First-principles data

| compound | space group | system | method | remark | result | experiment |
|---|---|---|---|---|---|---|
| trigonal Hg<sub>6</sub>SeS<sub>2</sub>Te<sub>3</sub> | #157 | on the lattice of Cd6SeS2Te3 | PET-OMat-S (machine-learned potential) | without LO-TO splitting | highest zone-center phonon 241 cm⁻¹ | - |
| tetragonal BaTiO<sub>2</sub>S | #123 | at 10 GPa | LDA | - | volume 14.5 Å³ per atom | - |
| tetragonal Na<sub>2</sub>TaNbO<sub>6</sub> | #83 | - | PBE | - | density 5.642 g/cm³; mean distance to the nearest neighbour 2.103 Å; lattice constant a 5.542 Å; lattice constant c 3.985 Å; mean distance from the Na site to its 4 nearest neighbours 2.548 Å | - |
| rutile titanium dioxide | #136 | - | Buckingham (force field) | - | volume 10.1 Å³ per atom | volume 10.41 Å³/atom (diffraction) |
| TaRuCoAl | P4mm | - | PBEsol | - | lattice constant a 3.069 Å; lattice constant c 5.791 Å; density 11.20 g/cm³; mean distance to the nearest neighbour 2.588 Å | - |
| orthorhombic YSc<sub>2</sub>N<sub>3</sub> | #71 | - | mBJ | doubtful | electron effective mass 0.33 electron masses | - |
| rhombohedral ScBi<sub>2</sub>AlO<sub>6</sub> | #146 | - | MACE-MPA-0 (machine-learned potential) | doubtful: it relaxed to a cell whose proportions differ from the given one's by over 8% | volume 17.7 Å³ per atom | - |
| orthorhombic Ga<sub>2</sub>AlAs<sub>3</sub> | #44 | - | HSE06@PBE | - | calculated smallest direct gap 1.407 eV | - |
| fcc nickel | - | spins alternating (111) planes | LDA | - | density 9.761 g/cm³; mean distance to the nearest neighbour 2.417 Å | Ni (Fm-3m): density 8.9 g/cm³ (fibre) |
| Sr2BN2Br | R-3m | -1% biaxial strain in the (0001) plane | PBEsol | - | energy relative to the unstrained cell 1.368 meV/atom; mean in-plane stress, positive in tension -0.983 GPa | - |
| orthorhombic VW<sub>2</sub> | #69 | -1.6% biaxial strain in the (001) plane | MACE-MPA-0 (machine-learned potential) | - | energy relative to the unstrained cell 13.01 meV/atom; mean in-plane stress, positive in tension -8.680 GPa | - |
| monoclinic NbW<sub>3</sub>CN<sub>3</sub> | #8 | - | PET-OMAD-S (machine-learned potential) | - | volume 12.2 Å³ per atom | - |
| monoclinic Ge<sub>7</sub>Si<sub>9</sub> | #6 | -2.4% biaxial strain in the (010) plane | PBEsol | doubtful | energy relative to the unstrained cell 14.40 meV/atom | - |
| Ti2WMoSi4 | Pmm2 | - | PBEsol | - | density of states within about 0.2 eV of the Fermi level 0.424 states/eV per atom | - |
| cubic double perovskite MgSr<sub>2</sub>TeO<sub>6</sub> | #225 | - | TPSS | - | formation energy -2.39 eV per atom | - |
| trigonal TaSi<sub>3</sub>C<sub>4</sub> | #156 | - | PBE+SOC | - | calculated band gap 0.00 eV | - |